Within GGA-PBEsol, an alpha-NaN3(100) slab (14.8 Å thick film) is found to have a calculated energy band gap of 4.1 eV.

Within GGA-PBE, the (100) surface of MnP-type PdSi (space group Pnma) (8.4 Å film) is found to have a surface energy of 1.5 J/m^2.

A neutral vacancy on the N sublattice (next to 1 Al and 3 In) in InAlN2 (space group P3m1) (36-atom simulation cell) was studied in optB88-vdW, where its calculated largest E_g near the Fermi energy equals 1.642 eV and its calculated HOMO-LUMO energy gap ΔE_HL equals 0.000 eV. Experiment gives Al0.5In0.5N (alloy, wurtzite, P63mc) an optical gap of 2.56 eV (film, sputtered on sapphire, degenerate n-type 10^20-10^21 cm-3, Burstein-Moss shifted).

Within r²SCAN, a neutral N vacancy (site 6 of 6) in HfZr2N3 (space group Cm) (36-atom cell) is found to have an electronic density of states near the Fermi level (within about 0.4 eV) of 0.270 states/eV per atom.

CsCl-type IrAl was studied in LDA, where its formation energy per atom equals -1.0 eV atom⁻¹. Experiment gives it a formation enthalpy of -185.5 kJ/mol (powder, direct synthesis calorimetry).

Within GGA-PBEsol, a NiAs-type IrSn(11-20) slab (4.0 Å thick film) is found to have an electron work function of 4.7 eV.

Within PET-OMat-S (machine-learned potential), Ru substituting for Fe in FeCu4Al5 (space group P4/mmm) (on 1 of 4 sublattice sites) is found to have a substitutional energy of -0.7 eV.

Within GGA-PBE, Ni substituting for Co in orthorhombic CoTe2 (space group Pnnm) (25% Ni) is found to have a lattice constant a of 5.355 Å, a unit-cell parameter c of 3.934 Å, a ⟨d⟩ from the doped site to its 6 NNs of 2.629 Å and a relative change in volume per atom of 1.147 %.

Within GGA-PBE, a WMo(010) slab (space group Cmmm) (18.0 Å thick film) is found to have a surface energy of 3.1 J/m^2.

Within PET-MAD-S 1.6 (machine-learned potential), Cd2Mg2S3Te (space group Pm) is found to have a volume of 26 Å³/atom.

Within PET-OMat-S (machine-learned potential), zinc-blende SiGe (space group F-43m) is found to have a volume of 22 Å³/atom.

Within MACE-MPA-0 (machine-learned potential), Li4TaNb3O12 (space group R3) is found to have a G_VRH of 56.60 GPa, a Young's modulus (Voigt–Reuss–Hill average) of 142.9 GPa, an ω_max(Γ) of the simulation cell of 867.2 cm^-1, a ΔH_mix relative to LiTaO3 (R3c) and LiNbO3 (R3c) of -4.057 meV/atom, a Poisson's ratio (Voigt–Reuss–Hill average) of 0.263 and an aggregate compressional wave velocity V_P of 5.872 km s⁻¹.

The (100) surface of WCrSi4 (space group Cmmm) (8.9 Å film) was studied in LDA (remark: doubtful), where its surface energy equals 2.4 J/m^2.

Within SCAN, Ti substituting for Al in GaAlAsSb (space group P3m1) (on 1 of 9 sublattice sites) (remark: doubtful: the moment doesn't fit the electron count, so bands are partly filled on this k-mesh) is found to have a total magnetization of the cell of 0.750 μB and a max. atomic spin moment m_s of 0.669 μB.

Within PBE+U, an InCu3O2(0001) slab (space group R-3m) (13.1 Å thick film) is found to have an E_vac − E_CBM of 3.7 eV.

Within RPBE, a neutral vacancy on the As sublattice in chalcopyrite BeSnAs2 (space group I-42d) (32-atom simulation cell) (remark: doubtful: the moment doesn't fit the electron count, so bands are partly filled on this k-mesh) is found to have a total magnetization of the cell of 0.782 μB and a max. atomic spin moment m_s of 0.101 μB.

Within HSE03, a sheet of ZrSnS4 (space group P2/m) (4 layers) is found to have an E_vac − E_VBM of 6.9 eV.

an In3PAsSb(100) slab (space group Imm2) (6.6 Å thick film) was studied in GGA-PBE, where its calculated minimum direct band gap equals 0.585 eV.

Within GGA-PBEsol, a thin (001)-oriented layer of AuAl (around 12 angstroms thick, outermost aluminum swapped out for germanium) is found to have an electronic density of states near the Fermi level (within about 0.2 eV) of 0.315 states/eV per atom.

an In(0001) slab (space group P63/mmc) (5.5 Å thick film) was studied in GGA-PBEsol (remark: doubtful: it includes the strain energy of another functional's geometry), where its surface energy equals 0.5 J/m^2. Experiment gives In (I4/mmm) a mean surface energy of 0.6 J/m².

Within BLYP+D3, Ba substituting for Rb in cubic RbCdF3 (space group Pm-3m) (1 in 8) (remark: doubtful) is found to have a substitutional energy of -1.1 eV.

FeCoNi2 (space group Pmmm) was studied in GGA-PBEsol, where its electronic density of states near the Fermi level (within about 0.2 eV) equals 0.861 states/eV per atom, its Fermi velocity averaged over the Fermi surface equals 2.903 10⁵ m/s, its spin polarization ratio near the Fermi energy equals -64.17 % and its max. atomic spin moment m_s equals 2.614 μB.

Within r²SCAN, ThCoGa4 (space group Cmcm) is found to have a lattice constant a of 4.139 Å, a length of lattice vector b of 15.61 Å, a unit-cell parameter c of 6.556 Å, a theoretical density of 8.938 g/cm^3, an avg. NN distance r_NN of 2.554 Å and a shortest interatomic contact of 2.312 Å.

Within GGA-PBEsol, a PdNi(100) slab (space group C2/m) (17.1 Å thick film) is found to have an electron work function of 5.2 eV.